Task: estimate the r2SCAN result for titanium-site niobium in L12 TiIr3 (on 1 of 8 sublattice sites).
Answer: ΔE_sub 0.31 eV

Task: estimate the PBEsol result for a neutral missing bismuth atom in La2Pd2Bi [P4/mbm, no. 127] (30 atoms per supercell).
Answer: DOS near EF (about ±0.4 eV) 0.597 states/eV per atom

Task: estimate the r2SCAN result for nickel-site tungsten in L10 NiPt (on 1 of 16 sublattice sites).
Answer: lattice constant a 2.709 Å, unit cell dimension c 3.612 Å, average bond length at the dopant site (12 nearest neighbors) 2.663 Å and atomic volume change ΔΩ/Ω0 1.064 %

Q: What does TM give for Rh4Ni2In2BC [I4/mmm, no. 139]?
A: The calculated bandgap energy is 0.00 eV.

Task: estimate the MS0 result for hafnium-site scandium (site 2 of 2) in Hf2ZrVN4 [R3m, no. 160] (on 1 of 8 sublattice sites) (remark: doubtful: the cells may be in different spin or electronic states, so their differences needn't come from the stated change).
Answer: net spin magnetic moment per cell 5.613 μ_B

Q: What does AM05 give for CaFeOSe [P2_1, no. 4]?
A: The maximum local spin moment is 3.190 μ_B.
In the lab, CaFeOSe (Cmc21) shows an ordered moment of 3.52 μB (for Fe, 5 K, powder neutron diffraction).

Q: What does r2SCAN give for a neutral zirconium-on-aluminum antisite in Zr3CoPtNiAl3 [P3, no. 143] (27-atom host supercell, chemical potentials taken from the elemental phases)?
A: The defect formation energy is 1.71 eV.

Task: estimate the MS1 result for a neutral La interstitial in La6Ga2NO [Fm-3m] (30-atom cell).
Answer: DOS near EF (about ±0.4 eV) 0.678 states/eV per atom